crystal & symmetry & functional & remark & result & measured \\
\hline
BiIBr$_2$ & C2/m, #12 & r2SCAN+D4 & - & electron density-of-states effective mass 1.16 m_e; smallest vertical gap to the next band up among states near the conduction band edge 0.13 eV; minimum directional electron effective mass 0.27 m_e; maximum directional electron effective mass 3.10 m_e; interband spacing to the next-higher band at the electron band edge 0.27 eV; density of states effective mass of holes m$_{dh}$ 2.90 m_e & - \\
Ru2TbSb & Fm-3m, cubic & r2SCAN meta-GGA & 4f moments left out & magnetic moment per atom 0.0 μB/atom & - \\
Ti$_2$MoB$_4$ & Pmm2, #25 & r2SCAN meta-GGA & - & cell volume per atom 9 A^3/atom & - \\
RbAg$_3$SeBr$_2$ & Cmme, #67 & r2SCAN meta-GGA & - & volumetric mass density 5.30 g cm⁻³; energy relative to competing phases 91 meV per atom; atomisation energy per atom 2.75 eV atom⁻¹ & - \\
ZrTe3 & P21/m & r2SCAN+rVV10, from the Fermi surface & - & average plasma frequency ω$_p$ 3.30 eV & - \\
Li(NH$_3$)NO$_3$ & P1, #1 & vdW-DF3-opt2 & - & volumetric mass density 1.68 g cm⁻³ & - \\
TiFeGe & P-62m, #189 & r2SCAN meta-GGA & - & E$_{form}$ -0.5 eV atom⁻¹ & - \\
tellurium dioxide & Fdd2, #43 & r2SCAN meta-GGA & - & volumetric mass density 5.53 g cm⁻³; atomisation energy per atom 3.69 eV atom⁻¹ & TeO2 (P41212): cohesive energy 3.57 eV per atom (heats of formation); TeO2 (paratellurite, P41212): density 5.9 g/cm³ (single crystal, 293 K) \\
ZrGeTe & P4/nmm, #129 & r2SCAN meta-GGA & - & electron-phonon resistivity at 300 K 20 μΩ·cm & resistivity 50 μΩ cm (tetragonal ZrSiS-type (PbFCl-type), single crystal, in the basal plane, 300 K, four-point ac resistivity) \\
NaPb$_2$Sn & P4/mmm, #123 & GGA-PBE & - & cell volume per atom 29 A^3/atom & - \\
PtCaH6 & F-43m, cubic & HSE06 hybrid DFT & - & calculated energy band gap 4.2 eV & - \\
CuHgSCl & P2/m, #10 & r2SCAN+D4 & - & E$_{form}$ -0.5 eV atom⁻¹ & - \\
WFeP & Pnma & GGA-PBE & - & charge-current spin polarization P$_j$ (majority spin positive) 0.0 % & - \\
MgAlGe & P4/nmm & r2SCAN meta-GGA & - & width of the hyperbolic energy window 0.00 eV; chroma C* 17; L* value 73; colour coordinate a* 7; b* (yellowness/blueness) -16; minimum plasma frequency over polarization directions 5.01 eV & - \\
Pt$_6$Si & P4/mmm, #123 & r2SCAN meta-GGA & - & ⟨σ$_{abs}$⟩/V over the 700–1350 nm band for a small sphere in H₂O 4.0 μm² per μm³; ⟨σ$_{abs}$⟩/V over the 400–700 nm band for a small sphere in H₂O 16.3 μm² per μm³ & - \\
PbBi2PdSe4 & R-3m & rev-vdW-DF2 & - & magnetic moment per atom 0.0 μB/atom & - \\